DFT results

* monoclinic Cu$_2$SiS$_3$: HSEsol+SOC calculated E$_{gap}$ 2.57 eV [experiment: band gap = 2.56 eV (powder)]
* tetragonal V$_3$S$_2$ (space group #139): HSE06+D3(BJ) (remark: doubtful: it relaxed to a cell whose proportions differ from the given one's by over 8%) calculated E$_{gap}$ 0.00 eV